DFT results

| crystal | space group | case | experiment | method | remark | result |
|---|---|---|---|---|---|---|
| MoWCo4 | P-6m2 | - | - | rSCAN | doubtful: the average over energy may be far from the value at the Fermi level itself, and can even change the other way | electronic DOS in a window of about ±0.4 eV centered on the Fermi energy 1.406 states/eV per atom |
| HfSi2C2Sn | Imm2 | - | - | r2SCAN+rVV10 | - | electronic DOS in a window of about ±0.2 eV centered on the Fermi energy 0.162 states/eV per atom |
| LaSi2TaO8 | I-4m2 | at a pressure of 5 GPa | - | PW91 | - | theoretical direct gap Eg,dir 3.263 eV |
| 1T-HfS2 | P-3m1 | +1% uniaxial strain along [11-20] | - | PET-OMat-S+D3(BJ) (machine-learned potential) | - | min. optical phonon freq. at Γ (imag. as negative) 140.9 cm-1 |
| half-Heusler TiNiSn | - | - | volume = 17.44 Å³/atom (diffraction) | DFT-LDA | - | cell volume per atom 16.5 A^3/atom |
| CoFe2 | Fmmm | (001)-plane biaxial strain: -1% | - | GGA-PBEsol | - | electronic DOS in a window of about ±0.2 eV centered on the Fermi energy 0.719 states/eV per atom; average band velocity magnitude at EF 3.738 10⁵ m/s; spin polarization near EF -37.81 %; maximum atom-resolved spin moment 2.503 Bohr magnetons |
| CdZnCl2Br2 | Cm | - | - | DFT-LDA | - | CBM effective mass 0.29 m₀ |
| Li2AuAgSn2 | P-6m2 | (0001)-plane biaxial strain: +1% | - | PET-OMAD-S (machine-learned potential) | - | E(ε) − E(0) 1.908 meV per atom; mean in-plane normal stress in the tension-positive convention 1.569 GPa |
| Cs2RbNiF6 | C2/m | - | - | PBE+U | - | cell volume per atom 20.0 A^3/atom |
| HgSnN2 | R3m | uniaxially strained by -1.2% along [11-20] | - | PET-MAD-S 1.6 (machine-learned potential) | - | cell volume per atom 16.3 A^3/atom |
| CdSn2ZnO4 | P4mm | on the lattice of MgSn2ZnO4 | - | PBE+D3(BJ) | - | CBM effective mass 0.37 m₀ |
| Cs2TeI6 | Fm-3m | -1% uniaxial strain along [111] | unstrained Cs2TeI6 (Fm-3m): optical gap = 1.59 eV (UV-vis reflectance) | DFT-LDA | - | theoretical E_gap 0.90 eV |